1. BaHgAsH (P4/nmm), -0.5% biaxial strain in the (001) plane: DFT (r2SCAN) lowest Γ-point phonon frequency excluding acoustic modes (imaginary reported as negative) -27.96 cm-1
2. MoSi2-type Zr2Pd (I4/mmm): DFT (PBEsol) atomic volume 19.4 Å³/atom [lab value: volume = 19.87 Å³/atom (diffraction)]
3. Zr<sub>3</sub>SiC (Pm-3m, No. 221): hybrid DFT (HSE06) lowest Γ-point phonon frequency excluding acoustic modes (imaginary reported as negative) -55.02 cm-1
4. LiCaP (P-62m, No. 189): PET-MAD-S 1.6+D3(BJ) (machine-learned potential) second-order elastic constant C<sub>44</sub> 51.53 GPa, Poisson's ratio (Voigt–Reuss–Hill average) 0.174, aggregate compressional wave velocity V<sub>P</sub> 6.938 km/s, transverse elastic wave velocity in the polycrystal 4.358 km/s, Debye temperature Θ<sub>D</sub> from the average sound velocity 535.3 K
5. Cu<sub>7</sub>Sn (Fm-3m, No. 225): HSE12 mean density of states in a window of roughly ±0.2 eV centred on E<sub>F</sub> 0.227 states/eV per atom
6. YZr<sub>2</sub>Au (P4mm, No. 99), using the YZr<sub>2</sub>Ni cell parameters: DFT (r2SCAN) average nearest-neighbor distance ⟨d<sub>NN</sub>⟩ 2.979 Å, average distance from the Au site to its 4 nearest neighbors 2.890 Å
7. PbZn<sub>3</sub>S<sub>3</sub>Te (P3m1, No. 156): r²SCAN+rVV10 directionally averaged hole effective mass (harmonic mean) 0.352 m₀
8. HfTaAl4 (F-43m), on the lattice of HfZrAl4: DFT (r2SCAN) bulk resistivity at room temperature 25.8 μΩ cm
9. Nb<sub>3</sub>Sb (Pm-3n, No. 223), at p = 8 GPa: PET-OMAD-S (machine-learned potential) Voigt–Reuss–Hill shear modulus 96.56 GPa, E<sub>VRH</sub> 249.8 GPa, second-order elastic constant C<sub>11</sub> 363.7 GPa, second-order elastic constant C<sub>12</sub> 120.4 GPa, second-order elastic constant C<sub>44</sub> 82.67 GPa, Poisson's ratio (Voigt–Reuss–Hill average) 0.293
10. LiAgSe (Cmme, No. 67): DFT (PBEsol) E<sub>f</sub> -0.61 eV atom⁻¹
11. CdLaPt<sub>2</sub>Al<sub>2</sub> (P-3m1, No. 164): r²SCAN+SOC E<sub>f</sub> -0.92 eV atom⁻¹
12. La<sub>2</sub>YLuO<sub>6</sub> (P-6m2, No. 187): DFT (PBEsol) E<sub>f</sub> -3.29 eV atom⁻¹